Computed values

| formula | space group | case | theory | remark | result | lab value |
|---|---|---|---|---|---|---|
| CaTiGe2O7 | C2 | (001)-plane biaxial strain: +1%, cell clamped out of plane | HSE06 | - | theoretical smallest direct gap 4.919 eV; energy relative to the unstrained cell 2.172 meV/atom; mean in-plane stress, positive in tension 3.060 GPa | - |
| GaSeBr7 | Pc | +1% [100] uniaxial strain | r²SCAN+D3(BJ) | - | lattice constant a 6.618 Å; lattice constant b 6.485 Å; lattice constant c 14.51 Å; density 3.854 g/cm³; mean distance to the nearest neighbour 2.339 Å; shortest distance from Br to its first shell of neighbours 2.327 Å | GaSeBr7 (Pc): c = 14.316 Å (single crystal, 208 K, single-crystal X-ray diffraction, on the paper's own axes) |
| Ca3MnBi2O9 | P-3m1 | - | CHGNet 0.3.0 (machine-learned potential) | - | volume 14.5 Å³ per atom | - |
| Co5CuAl4 | P4/mmm | - | rVV10 | - | magnetic moment 0.07 μB per atom | - |
| Pt2Ga | P6_3/mmc | - | HSE06 | without LO-TO splitting | highest zone-center phonon 224 cm⁻¹ | - |
| BeMg2SeTe2 | Imm2 | - | SevenNet-0+D3(BJ) (machine-learned potential) | - | bulk modulus 50 GPa | - |
| Nb6AlSnC2 | Fm-3m | - | HSE06 | - | theoretical band gap 0.00 eV | - |
| KHSe | P2_1/m | in the unit cell of RbHSe | PBEsol | - | theoretical band gap 2.41 eV | - |
| Co3Cu3Sn2 | Amm2 | - | vdW-DF2 | doubtful: it includes the strain energy of another functional's geometry | formation energy 0.42 eV per atom | - |
| Co2GaGe | Fm-3m | - | r2SCAN | - | density 9.169 g/cm³; mean distance to the nearest neighbour 2.483 Å; lattice constant a 5.734 Å; mean distance from the Ga site to its 8 nearest neighbours 2.483 Å | - |
| Ti3RuCoCu | P4mm | - | MACE-MPA-0 (machine-learned potential) | - | volume 14.1 Å³ per atom | - |
| rhombohedral graphite (C) | R-3m | -1.5% uniaxial strain along [11-20] | GFN1-xTB (tight binding) | - | volume 8.5 Å³ per atom | unstrained C (R-3m): volume 8.74 Å³/atom (diffraction) |
| SnCd4SeTe4 | I4/mmm | - | PBEsol | - | density of states within about 0.2 eV of the Fermi level 0.273 states/eV per atom | - |
| FeB-type MnB | - | +0.75% equibiaxial strain in (010) | LDA | - | magnetic moment 0.87 μB per atom | unstrained MnB (Pnma): saturation moment per atom 0.96 μB (extrapolated to 0 K) |
| SnSi7C2 | Cm | - | r2SCAN | - | density of states within about 0.2 eV of the Fermi level 0.029 states/eV per atom | - |
| Mn3Sn | P6_3/mmc | - | MACE-MPA-0 (machine-learned potential) | - | volume 13.9 Å³ per atom | - |
| Ca2MnS3 | P-3m1 | in the unit cell of Ca2MgS3 | LDA+U | - | magnetic moment 0.83 μB per atom | - |
| Ti5Nb | Amm2 | - | LDA | doubtful: it includes the strain energy of another functional's geometry | formation energy 0.07 eV per atom | - |
| AgHF2 | P6_3/mmc | - | PBEsol | - | lowest optical phonon at the zone centre (negative if imaginary) 24.14 cm⁻¹; mean electronic relative permittivity 2.481; long-wavelength refractive index (mean over directions) 1.575 | - |
| Mo2CoGe | F-43m | on the lattice of Fe2CoGe | LDA | - | magnetic moment 0.00 μB per atom | - |
| SnGe | C2/m | -3.6% equibiaxial strain in (010) | LDA | - | theoretical band gap 0.00 eV | - |
| CdSiF6 | R-3 | - | WC | - | electron effective mass 0.56 electron masses | - |
| Rb2Li4Ac2BiSb3 | Cm | - | PET-MAD-S 1.6 (machine-learned potential) | - | formation energy -0.91 eV per atom | - |
| CoAgAl2 | Fm-3m | P = 5 GPa | EAM (force field) | - | volume 14.5 Å³ per atom | - |